Calculated properties

formula; space group; system; functional; calculated band gap [eV]; experimental value
Ca3WO6 (calcium tungsten oxide); R-3, rhombohedral; -; HSE03; 4.41; Ca3WO6 (P21/c): band gap = 3.6 eV (powder, diffuse reflectance)
Ta2O5 (tantalum oxide); Cmmm, orthorhombic; +2% [010] uniaxial strain; HSE06@PBE; 4.01; unstrained Ta2O5 (Amm2): band gap = 4.0 eV (powder, diffuse reflectance)
GeTiO3; Pm-3m, cubic; -; HSE06 hybrid DFT; 3.17; -
Hf6AlSiC4; P-6m2, hexagonal; -; WC; 0.00; -
Cs2MnF4 (cesium manganese fluoride); I4/mmm, tetragonal; at 2 gigapascals; DFT (PBEsol); 1.62; -
YInAl2N4 (yttrium indium aluminum nitride); Pmmm, orthorhombic; at 7.5 gigapascals; optB88-vdW; 1.20; -
FeNiO2 (iron nickel oxide); C2/m, monoclinic; +0.5% [010] uniaxial strain; RPBE; 0.00; -
antifluorite Rb2S; Fm-3m; -; PBE0; 3.88; -
Na2Zn2CSe; P4mm, tetragonal; -; HSE06@PBE; 1.26; -
YAgOSe; I41md, tetragonal; -; DFT (PBEsol); 0.81; -
InNbO4 (indium niobium oxide); Cmmm, orthorhombic; -; HSE06@PBE; 4.05; -
MgZn; P-6m2; -; r2SCAN meta-GGA; 0.00; MgZn (phase not stated): band gap = 0 eV (metallic, no gap)
Ti3PtPd2Ge3 (titanium platinum palladium germanide); Amm2, orthorhombic; -; DFT (PBE); 0.00; -
C54 TiSi2; -; (010) in-plane biaxial strain of -1.5%; DFT (PBE); 0.00; unstrained TiSi2 (Fddd): band gap = 0 eV (a metal, no gap)
InGaS2; P-6m2; at 2 GPa; GW (G0W0 from PBE); 1.83; -
TiMoN2 (titanium molybdenum nitride); P-6m2, hexagonal; -3% equibiaxial strain in (10-10), other strain components zero; DFT (PBEsol); 0.00; -
As4P3Cl3; Pc, monoclinic; -; HSE06@PBE; 1.27; -
TiSi3O8; C2/m, monoclinic; (010) in-plane biaxial strain of +0.75%; PBEsol+U; 2.21; -
Zn5S3Te2; R3m, rhombohedral; -; HSE06 hybrid DFT; 1.18; -
ZrSnSe4 (zirconium tin selenide); -; free-standing 2D crystal; HSE06 hybrid DFT; 0.00; -
Hf4Ti4Si5 (hafnium titanium silicide); Cmmm, orthorhombic; (001) in-plane biaxial strain of -1.5%; DFT (PBE); 0.00; -
TaW; R-3m; -; r2SCAN meta-GGA; 0.00; -
ZnCd2WN4 (zinc cadmium tungsten nitride); Pc, monoclinic; (001) in-plane biaxial strain of +1.5%; r2SCAN meta-GGA; 1.73; -
Cu; Fm-3m; at 8 GPa; DFT-LDA; 0.00; Cu (Fm-3m) at ambient pressure: band gap = 0 eV (a metal, no gap)
anatase-type SnO2; -; -; GW (G0W0 from PBEsol); 3.18; SnO2 (P42/mnm): band gap = 3.6 eV (bulk)
Mg3Zn2O5 (magnesium zinc oxide); R-3m, rhombohedral; +3% [0001] uniaxial strain; HSE06 hybrid DFT; 4.49; -
KF; Fm-3m; -; r2SCAN meta-GGA; 6.91; band gap = 11.0 eV
rorisite (CaFCl); P4/nmm; -; HSE06 hybrid DFT; 7.25; -
K2PtC2 (potassium platinum carbide); P-3m1, trigonal; -; DFT (PBEsol); 0.93; -
AsSi2TaO8; I-4m2, tetragonal; -; DFT (PBE); 2.23; -
HfVSi4 (hafnium vanadium silicide); Amm2, orthorhombic; shear strain of +2.25% between the [100] and [010] directions; DFT (PBEsol); 0.00; -
TiZrGe (titanium zirconium germanide); Cmcm, orthorhombic; (001) in-plane biaxial strain of -1.2%; RPBE; 0.00; -